DFT results

In experiments on unstrained TiPd3 (Pm-3m), a = 3.82 Å (diffraction). L12 TiPd3 [Pm-3m] (-1.5% uniaxial strain along [111]) was studied in r²SCAN, where its unit cell dimension a equals 3.884 angstrom, its mass per unit volume equals 10.41 g cm⁻³, its mean nearest-neighbor separation equals 2.729 angstrom, its smallest first-neighbour distance of titanium equals 2.729 angstrom, its longest Ti bond length in the first coordination shell equals 2.764 angstrom and its average lateral strain equals 0.395 %.